{"compound": "NaMn2P2", "space_group": "P-3m1", "method": "DFT-r2SCAN", "largest atomic magnetic moment [Bohr magnetons]": 3.57, "μ_0M [T]": 0.00, "unsigned degree of spin polarisation at E_F [%]": 0.0, "energy of the lowest non-ferromagnetic order relative to the ferromagnetic state [meV per magnetic atom]": -263}
{"compound": "CsCl-type CaPd", "space_group": "Pm-3m", "method": "DFT-PBE", "ρ_calc [g/cc]": 5.50, "signed distance to the hull of all other phases (positive above) [meV/atom]": -10, "cohesion energy [eV per atom]": 3.47, "D(E_F) [per eV per atom]": 0.37}
{"compound": "scandium nickel antimonide Sc4NiSb4", "space_group": "Immm", "method": "DFT-r2SCAN", "average volume per atom [Å³ per atom]": 23.4}
{"compound": "SrSiF6", "space_group": "Fm-3m", "method": "evGW0", "calculated E_gap [eV]": 12.72}
{"compound": "Mn2(BO3)(CO3)", "space_group": "P1", "method": "DFT-r2SCAN", "net spin moment [Bohr magnetons per atom]": 0.00}
{"compound": "iron titanium oxide Fe3TiO6", "space_group": "P1", "method": "r2SCAN+U", "ρ_calc [g/cc]": 4.98, "signed distance to the hull of all other phases (positive above) [meV/atom]": 11}
{"compound": "LaFe2AsN", "space_group": "Cmcm", "method": "DFT-r2SCAN", "largest atomic magnetic moment [Bohr magnetons]": 2.60, "μ_0M [T]": 0.00, "unsigned degree of spin polarisation at E_F [%]": 0.0, "energy of the lowest non-ferromagnetic order relative to the ferromagnetic state [meV per magnetic atom]": -99, "experiment": "ordered moment = 1.7 μB (for Fe, neutron powder diffraction at 300 K)"}
{"compound": "Hf2AlH", "space_group": "I4/mcm", "method": "DFT-r2SCAN", "formation enthalpy [eV per atom]": -0.51}
{"compound": "NiRhF7", "space_group": "P-1", "method": "r2SCAN+U", "average volume per atom [Å³ per atom]": 12.3}
{"compound": "K3Ta3O6(BO3)2", "space_group": "P-62m", "method": "DFT-HSE06", "calculated direct band gap [eV]": 4.39, "experiment": "band gap = 4.0 eV (tungsten bronze)"}
{"compound": "yttrium iridium platinum silicide YIrPtSi2", "space_group": "P4/nmm", "method": "DFT-PBE", "shear modulus G [GPa]": 73, "Young's modulus [GPa]": 191}
{"compound": "Ca2BC2N2(CN)", "space_group": "R3m", "method": "DFT-r2SCAN", "ρ_calc [g/cc]": 2.08, "signed distance to the hull of all other phases (positive above) [meV/atom]": 622, "cohesion energy [eV per atom]": 5.57}
{"compound": "NaSbTeO6", "space_group": "R3", "method": "DFT-r2SCAN", "average volume per atom [Å³ per atom]": 14.6}
{"compound": "indium antimonide InSb", "method": "DFT-PBE", "ρ_calc [g/cc]": 5.38, "signed distance to the hull of all other phases (positive above) [meV/atom]": -126, "cohesion energy [eV per atom]": 2.63, "D(E_F) [per eV per atom]": 0.004, "experiment": "density = 5.775 g/cm³ (298 K), cohesive energy = 128 kcal/mol, or 2.78 eV per atom (zincblende)"}
{"compound": "NH4N5S4O", "space_group": "C2/m", "method": "r2SCAN+D4", "average volume per atom [Å³ per atom]": 12.3}
{"compound": "Sc3C2Cl", "space_group": "P-3m1", "method": "r2SCAN+rVV10", "average volume per atom [Å³ per atom]": 14.9}
{"compound": "EuRhGa2 intermetallic", "space_group": "Cmcm", "method": "DFT-r2SCAN", "bulk modulus B [GPa]": 66}
{"compound": "ScOs3B4", "space_group": "Cmcm", "method": "DFT-PBE", "average volume per atom [Å³ per atom]": 10.8, "experiment": "volume = 10.68 Å³/atom (diffraction)"}
{"compound": "strontium iron iridium oxide Sr2FeIrO6", "space_group": "P4/mmm", "method": "DFT-r2SCAN", "ρ_calc [g/cc]": 7.16, "signed distance to the hull of all other phases (positive above) [meV/atom]": 40, "cohesion energy [eV per atom]": 5.29, "D(E_F) [per eV per atom]": 0.20}
{"compound": "1T-LiTiS2", "method": "DFT-r2SCAN", "average volume per atom [Å³ per atom]": 16.1, "experiment": "volume = 16.03 Å³/atom (diffraction)"}
{"compound": "RbGeF3", "space_group": "R3c", "method": "DFT-r2SCAN", "net spin moment [Bohr magnetons per atom]": 0.00}
{"compound": "kosmochlor (NaCrSi2O6)", "method": "r2SCAN+rVV10", "shear modulus G [GPa]": 81, "Young's modulus [GPa]": 203}
{"compound": "rubidium barium tungsten oxide Rb2Ba2W3O12", "space_group": "C2", "method": "DFT-r2SCAN", "net spin moment [Bohr magnetons per atom]": 0.00}
{"compound": "lithium gallium molybdenum oxide Li2GaMoO4", "space_group": "Cc", "method": "r2SCAN+U", "formation enthalpy [eV per atom]": -2.12}